First-principles data

Within DFT-r2SCAN, a (110) film of Au1 Ba2 Sb1 (ca. 12 Å thick, in the ordered crystal's own setting, outermost Sb sites occupied by P) is found to have a theoretical band gap of 0.77 eV.
S1 Sr1 (space group #194) was studied in DFT-HSE06 (remark: doubtful: two programs disagree under PBEsol), where its theoretical band gap equals 3.03 eV. Measurements on S1 Sr1 (Fm-3m) find a band gap of 4.32 eV (an indirect gap, at an unstated temperature).
Cu4 Hf1 Y1 (space group #123) was studied in r²SCAN+SOC, where its theoretical band gap equals 0.00 eV.
Cd2SnO4 (space group Pbam) was studied in DFT-HSE06, where its theoretical band gap equals 2.09 eV.
Within HSE06+D3, As1 F4 N2 P1 (space group #8) is found to have a theoretical band gap of 5.99 eV.
Within N12, Cd1 Hg2 Se4 Sn1 (space group #31) is found to have a theoretical band gap of 0.81 eV.
Within HISS, the (100) surface of TiCo (space group Pnma) (10.4 Å film) is found to have a theoretical band gap of 0.00 eV. In experiments on bulk TiCo (Pm-3m), the band gap is 0 eV (a metal, no gap).
A (11-20)-oriented surface of Au3 Pt1 (space group #166) (7.1 Å thick film) was studied in DFT-HSE06, where its theoretical band gap equals 0.00 eV.
Within vdW-DF-C09, a (10-10) film of Ag5Al (about 9 Å thick ({11-20} on the underlying hexagonal axes), with Au for the outermost Ag) is found to have a theoretical band gap of 0.00 eV.
Within PBEsol+SOC, Co3 Pd1 (space group #194) is found to have a theoretical band gap of 0.00 eV.
S2 Sc2 Se1 (space group #71) was studied in rev-vdW-DF2, where its theoretical band gap equals 1.20 eV.
Within HSEsol, a (10-10)-oriented surface of Ni1 P2 W1 (space group #194) (5.7 Å thick film) is found to have a theoretical band gap of 0.00 eV.
Within DFT-r2SCAN, a (11-20)-oriented surface of Co (space group #191) (9.7 Å thick film) is found to have a theoretical band gap of 0.00 eV. As measured, bulk Co (P63/mmc) has a band gap of 0 eV (a metal, no gap).
Within mTASK, the (100) surface of Ca2GeP2 (space group Cmc21) (3.8 Å film) (remark: doubtful) is found to have a theoretical band gap of 2.08 eV.
A (110)-oriented surface of C1 Cr3 N1 (space group #63) (5.3 Å thick film) was studied in DFT-HSE06, where its theoretical band gap equals 0.00 eV.
Within DFT-HSE06, a (010)-oriented surface of ordered In0.5Ga0.5S (space group #11) (9.2 Å thick film) is found to have a theoretical band gap of 1.86 eV.
A (110)-oriented surface of O1 Ta1 (space group #221) (6.9 Å thick film) was studied in DFT-r2SCAN, where its theoretical band gap equals 0.00 eV.
Within DFT-PBEsol, a (10-10)-oriented surface of Al3 Cu1 Ga2 Y3 (space group #189) (12.0 Å thick film) is found to have a theoretical band gap of 0.00 eV.
Within HISS, a (11-20)-oriented surface of Ac1 F6 Ga1 (space group #166) (10.7 Å thick film) is found to have a theoretical band gap of 9.57 eV.
Within DFT-HSE06, a (110)-oriented surface of ordered PbSn2S1.5Se1.5 (space group #10) (7.2 Å thick film) is found to have a theoretical band gap of 0.93 eV.
Within DFT-HSE06, a (001)-oriented surface of NaCl-type YSb (9.2 Å thick film) is found to have a theoretical band gap of 0.00 eV.
Within DFT-HSE06, a (100)-oriented surface of α-TeO2 (space group #92) (7.3 Å thick film) is found to have a theoretical band gap of 4.25 eV. When bulk TeO2 (P41212) is measured, the band gap is 3.58 eV (powder, 295 K, diffuse reflectance).
A (001)-oriented surface of Se1 Sr3 Te2 (space group #71) (13.8 Å thick film) was studied in HSEsol, where its theoretical band gap equals 2.15 eV.
Within DFT-PBEsol, the (11-20) surface of Ba2AgCu (space group R3m) (9.2 Å film) is found to have a theoretical band gap of 0.00 eV.